As measured, GaS (3-layer polytype, R-3m) has a band gap of 2.55 eV (film, room-temperature photoluminescence). gallium(II) sulfide (GaS) [R$\bar{3}$m] was studied in TASK, where its theoretical energy band gap equals 2.64 eV.
Within DD-r2SCANH, ScAgCr$_2$O$_8$ [I$\bar{4}$m2] (at 7.5 GPa) is found to have a theoretical energy band gap of 1.49 eV.
Zr4CuSnC2 [P-6m2] was studied in r2SCAN+D3(BJ)+SOC, where its theoretical energy band gap equals 0.00 eV.
CsCdCuSe2 [Cmme] (on the lattice of CsMgCuSe2) was studied in DD-RSH-CAM, where its theoretical energy band gap equals 3.58 eV.
RbCrSe2 [R3m] was studied in DFT (LDA), where its theoretical energy band gap equals 0.64 eV.
Within MS-B86bl, NbAl [Cmmm] is found to have a theoretical energy band gap of 0.00 eV.
Within DFT-HSE06, Li$_2$TaNb$_5$O$_{16}$ [P1] is found to have a theoretical energy band gap of 4.41 eV.
As measured, unstrained ZnS (phase not stated) has a band gap of 3.66 eV (direct, bulk). 15R-zinc sulfide (+2.4% uniaxial strain along [11-20]) was studied in HSE12s, where its theoretical energy band gap equals 3.51 eV.
CsZnAs [P6$_3$/mmc] was studied in WC, where its theoretical energy band gap equals 0.35 eV.
Within SCAN+rVV10, CoPdNi4 [P3m1] (+1.2% uniaxial strain along [11-20]) is found to have a theoretical energy band gap of 0.00 eV.
Within r2SCAN0, Rb$_2$HCl [P4/mmm] is found to have a theoretical energy band gap of 5.27 eV.
Within GLLB-SC, tetragonal lead titanate [P4mm] is found to have a theoretical energy band gap of 3.19 eV.